Calculated properties

At the DFT (r2SCAN) level, Au2Sr [Imma] shows a crystallographic density D_x of 10.79 g/cc, an atomisation energy per atom of 3.67 eV per atom and a DOS at E_F of 0.281 per eV per atom.
At the DFT (r2SCAN) level, brownmillerite tetracalcium aluminoferrite shows a maximum atomic magnetic moment μ_max of 3.76 μ_B, a volume magnetization μ_0M of 0.00 T and a ferromagnetic stabilization energy relative to the lowest competing magnetic order of -224 meV per magnetic atom.
At the DFT (r2SCAN) level, Fe3MnGe8 [P4/mmm] shows a maximum atomic magnetic moment μ_max of 3.52 μ_B, a volume magnetization μ_0M of 0.00 T, a magnitude of the spin polarisation P at the Fermi energy of 0.00 % and a ferromagnetic stabilization energy relative to the lowest competing magnetic order of -14 meV per magnetic atom.
At the DFT (r2SCAN) level, SnCoTiLi [F-43m] shows a ΔH_f of -0.38 eV per atom.
At the DFT (r2SCAN) level, ZrTi2Ge [P42/n] shows a shear elastic modulus of 61 GPa and a modulus of elasticity of 157 GPa.
According to r2SCAN+DMFT at 600 K with a fixed double counting, paramagnetic, Zn3Ni2Y4 [P2/m] has a DMFT spectral gap in the paramagnetic state of 0.0 eV, a m*/m_band (DMFT) of 1.03, a DMFT Sommerfeld coefficient per mole of formula units of 12.6 mJ/(mol K²), a largest DMFT instantaneous local moment m_inst along the spin quantisation axis of 0.96 μ_B and a largest PM-state long-lived site magnetic moment along one axis calculated with DMFT of 0.02 μ_B.
According to DFT (r2SCAN), rubidium hexafluoroantimonate [R-3] has a ΔH_f of -2.79 eV per atom.
According to DFT (r2SCAN), RhHf2 [Fd-3m] has a shear elastic modulus of 50 GPa and a modulus of elasticity of 136 GPa.
At the DFT (r2SCAN) level, Zn2GdBaGe2 [P6_3/mmc] shows a net magnetization of 0.00 Bohr magnetons per atom.
According to r2SCAN+rVV10, GaFe2AgTe4 [I-42m] has a maximum atomic magnetic moment μ_max of 3.26 μ_B, a volume magnetization μ_0M of 0.00 T and a ferromagnetic stabilization energy relative to the lowest competing magnetic order of -165 meV per magnetic atom.
According to hybrid DFT (HSE06), SnZnAg2Te4 [I-4] has a calculated band-gap energy of 0.90 eV.
At the DFT (r2SCAN) level, PbAl2Sb2O7 [R32] shows a net magnetization of 0.00 Bohr magnetons per atom.
According to hybrid DFT (HSE06), barium zinc fluoride [Cmc2_1] has a K_HSE06 of 60.8 GPa, a G_HSE06 of 26 GPa and an elastic modulus E at the HSE06 level of 67 GPa.
According to hybrid DFT (HSE06), Ca4NH5 [P-3m1] has a calculated band-gap energy of 1.34 eV.
According to DFT (r2SCAN), ilmenite-type MnCoO3 has a shear elastic modulus of 88 GPa and a modulus of elasticity of 231 GPa.
At the r2SCAN+U level, CrLiGe2O6 [C2/c] shows a ΔH_f of -2.10 eV per atom.
According to r2SCAN+rVV10, CdBaSbF [P4/nmm] has a ΔH_f of -2.05 eV per atom.
At the DFT (r2SCAN) level, YCrN2 [Pnma] shows an incompressibility of 196 GPa.
According to DFT (r2SCAN), SmFe2H6 [P6/mmm] has a shear elastic modulus of 63 GPa and a modulus of elasticity of 157 GPa.
According to DFT (r2SCAN), Au17Ca2 [R-3m] has a cell volume per atom of 19.6 Å³ per atom.
According to DFT (r2SCAN), Sc7GeS5 [Cmcm] has a ΔH_f of -1.81 eV per atom.
According to DFT (r2SCAN), MoAg2Te4O12 [C2/c] has a cell volume per atom of 14.9 Å³ per atom. Experiment gives it a volume of 14.84 Å³/atom (293 K, diffraction).
At the hybrid DFT (HSE06) level, K2P2S6 [Immm] shows a calculated minimum vertical gap between the valence and conduction bands of 2.73 eV.
At the DFT (r2SCAN) level, wurtzite BeSe [P63mc] shows a ΔH_f of -0.93 eV per atom.
At the hybrid DFT (HSE06) level, LiSiBO4 [I-4] shows a calculated band-gap energy of 8.65 eV.
According to DFT (r2SCAN), GaNbZr [P6_3/mmc] has an incompressibility of 142 GPa.
According to DFT (r2SCAN), the AlY5Se4 (310) surface [I4/m] has a γ_surf of 0.64 J/m^2.
According to the RPA on formation and cohesion (on r2SCAN's orbitals), GaTa3Si [Pmc2_1] has a RPA formation energy of -0.475 eV per atom and a cohesive energy in the random-phase approximation of 6.76 eV per atom.
According to DD-r2SCANH, orthorhombic holmium aluminate (remark: 4f levels left out) has a calculated band-gap energy of 8.91 eV.
At the DFT (r2SCAN) level, τ-MnAl [P4/mmm] shows a shear elastic modulus of 83 GPa and a modulus of elasticity of 193 GPa.
According to DFT (r2SCAN), the Ni3Co2Th (131) surface [Cmmm] has a WF of 3.93 eV.
According to hybrid DFT (HSE06), m-zirconia has a calculated band-gap energy of 5.21 eV. Measurements on it find a band gap of 5.3 eV.